Formula, Symmetry, System, experiment, Functional, Remark, Result
CrP4, #15, no spin, -, DFT (r2SCAN), -, formation energy -0.28 eV/atom
Rh2BiSb, #187, (11-20) surface, -, DFT (PBEsol), -, electron work function 4.62 eV
Ge4Se3S, #31, -, "GeS0.25Se0.75 (alloy, Pnma): band gap = 1.27 eV (nanostructure, diffuse reflectance)", hybrid DFT (HSE06), -, computed E_g^dir 1.08 eV; computed band-gap energy (incl. SOC) 1.01 eV; ρ 5.09 g/cm^3; formation energy ΔE_cp relative to the most competing phases 102 meV/atom
Ag6SiO4(SO4), #141, Co substitutional on Si (Co_Si), -, "the study of a defect (r²SCAN, against HSE06's band edges)", -, defect formation energy at mid-gap under the most favorable growth conditions 1.24 eV; mid-gap defect formation energy minimised over sites and allowed chemical potentials 1.24 eV
Sr2InF7, P21/c, -, -, DFT (r2SCAN), -, ρ 5.04 g/cm^3; formation energy ΔE_cp relative to the most competing phases -28 meV/atom; cohesive energy 4.92 eV/atom
Y3BiS6, #11, -, -, r²SCAN+rVV10, -, ρ 5.01 g/cm^3; formation energy ΔE_cp relative to the most competing phases 12 meV/atom; cohesive energy 5.33 eV/atom
Zr2IrAl3, P63/mmc, -, -, DFT (PBEsol), -, ρ 7.55 g/cm^3; formation energy ΔE_cp relative to the most competing phases 15 meV/atom; N(E_F) 1.05 per eV per atom
CdBe2Se3, #36, -, -, DFT (r2SCAN), -, formation energy -0.86 eV/atom
C2S2F4, #61, Ga substitutional on C (Ga_C), -, "the study of a defect (r²SCAN+rVV10, against HSE06's band edges, with one trapped carrier's self-interaction removed)", -, defect formation energy at mid-gap under the most favorable growth conditions 1.20 eV; mid-gap defect formation energy minimised over sites and allowed chemical potentials 1.20 eV
Ca5V3O12, #62, -, -, hybrid DFT (HSE06), -, computed band gap E_g 0.00 eV
LiNbO3-type MgTiO3, R3c, -, -, "derived from HSE06, and from the study of self-trapping (r²SCAN, with the carrier's self-interaction removed), with any spin-orbit correction", -, computed band gap (including any spin-orbit correction) minus the self-trapped electron level depth 3.75 eV
Zr3Si, #86, (110) surface, -, r²SCAN+rVV10, -, surface energy γ 2.04 J/m2
Ag2MgSnS4, I-42m, (001) surface, -, DFT (r2SCAN), may be polar, surface energy γ 1.11 J/m2
BaPtSb, #187, "(0001) surface, slab: large", -, the study of adsorption in BEEF-vdW (on RPBE's structures), -, Bayesian error estimate for the CO adsorption energy (BEEF-vdW) 0.16 eV
CsBa2As5, #36, -, -, r²SCAN+rVV10, -, formation energy -0.92 eV/atom
ZrTaN, #129, -, -, DFT (PBEsol), -, formation energy -1.26 eV/atom
TlNb12Te16, #147, -, -, r²SCAN+rVV10, -, magnetic moment per atom 0.00 Bohr magnetons per atom
Ba3PtO4, #127, -, -, r²SCAN+rVV10, -, ρ 7.46 g/cm^3; formation energy ΔE_cp relative to the most competing phases 128 meV/atom; cohesive energy 5.28 eV/atom
smithite AgAsS2, -, -, "density = 4.88 g/cm³ (smithite, directly measured on mineral)", r²SCAN+rVV10, -, ρ 4.95 g/cm^3; formation energy ΔE_cp relative to the most competing phases 7 meV/atom; cohesive energy 3.27 eV/atom
scheelite-type HfGeO4, -, "(001) surface, slab: large", -, the study of adsorption in HSE06 (starting from r²SCAN's structures), -, ΔE_ads(H2O) at the HSE06 level -0.84 eV; ΔE_ads(NH3) at the HSE06 level -0.93 eV; HSE06 adsorption energy difference (H2O minus NH3) 0.09 eV
rock-salt NbC, #225, (100) surface, -, "BEEF-vdW, on RPBE's structures", -, H adsorption energy (BEEF-vdW) 0.43 eV; N adsorption energy (BEEF-vdW) 0.08 eV; E_ads(H) − E_ads(N) (BEEF-vdW) 0.35 eV
Ba3Pt8Tl, R3m, -, -, DFT (r2SCAN), -, formation energy -0.73 eV/atom
Ti2AlN, P63/mmc, "(0001) surface, slab: large", -, RPBE, -, ΔE_H (RPBE) -1.245 eV
beta-TaON, -, -, -, DFT (r2SCAN), -, magnetic moment per atom 0.00 Bohr magnetons per atom